Simulation summary

[an estimate of Eu²⁺'s light (r²SCAN+U ΔSCF and a learned potential's force constants)] colquiriite-type LiSAF: estimated Eu²⁺ Stokes shift = 0.15 eV, estimated spectral width of the luminescence band of divalent europium at 300 K = 154 meV
[r²SCAN+U ΔSCF estimate (by force constants at a structure that a learned potential relaxed and DFT didn't)] RbKSi2H6 (space group R-3m): estimated Eu²⁺ Stokes shift = 0.46 eV, estimated spectral width of the luminescence band of divalent europium at 300 K = 285 meV